When LiNbO3 (R3c) is measured, the band gap is 4.0 eV (approximate value). HSE06 predicts that lithium niobate in C2/m has a computed band gap of 3.52 eV.

Experiment gives SnZnYb (P63mc) a band gap of 0 eV (metallic, no gap). r²SCAN predicts that SnZnYb in P6₃mc has a computed band gap of 0.00 eV.

HSE06 gives CuFeO₃H₂F in Cc a computed band gap of 3.59 eV.

HSE06 predicts that rock-salt manganese sulfide has a computed band gap of 2.94 eV.